According to DFT-r2SCAN, orthorhombic Ca3Zr4As3 (space group Cmcm, orthorhombic) has an atomic volume of 23.5 A^3/atom.
According to r2SCAN+rVV10, tetragonal InSe (space group I4/mcm, tetragonal) has an atomic volume of 27.6 A^3/atom.
According to r2SCAN+U+rVV10, trigonal MnGeTeO6 (space group P321, trigonal) has an atomic volume of 10.8 A^3/atom.
According to DFT-r2SCAN, MgSi3S2 (space group R-3m) has an atomic volume of 20.0 A^3/atom.
According to r2SCAN+U, orthorhombic Mg2HfV2O6 (space group Pnma, orthorhombic) has an atomic volume of 10.8 A^3/atom.
According to DFT-r2SCAN, monoclinic LiP (space group P21/c, monoclinic) has an atomic volume of 15.7 A^3/atom. In experiments on it, the volume is 15.58 Å³/atom (diffraction).
According to DFT-r2SCAN, SrRh2Ge4 (space group Pnma) has an atomic volume of 18.9 A^3/atom.
At the DFT-r2SCAN level, orthorhombic BaMg2O3 (space group Immm, orthorhombic) shows an atomic volume of 13.2 A^3/atom.
According to DFT-r2SCAN, orthorhombic Co2Rh3Ge3 (space group Pbam, orthorhombic) has an atomic volume of 13.4 A^3/atom.
According to r2SCAN+rVV10, tetragonal Ba3Mn2Cu4As2Te4 (space group I4/mmm, tetragonal) has an atomic volume of 24.6 A^3/atom.
According to r2SCAN+U, rhombohedral Cu2NiSiO6 (space group R3, rhombohedral) has an atomic volume of 9.0 A^3/atom.
At the DFT-r2SCAN level, RaI2 (space group Fm-3m) shows an atomic volume of 51.2 A^3/atom.
According to DFT-r2SCAN, cubic SrCu6O8 (space group Fm-3m, cubic) has an atomic volume of 13.3 A^3/atom.
At the DFT-r2SCAN level, monoclinic In3B4 (space group C2/m, monoclinic) shows an atomic volume of 16.6 A^3/atom.
At the DFT-r2SCAN level, tetragonal TiSn2 (space group I4/mcm, tetragonal) shows an atomic volume of 23.3 A^3/atom.
According to r2SCAN+rVV10, tetragonal In2GeTe4 (space group I4, tetragonal) has an atomic volume of 33.4 A^3/atom.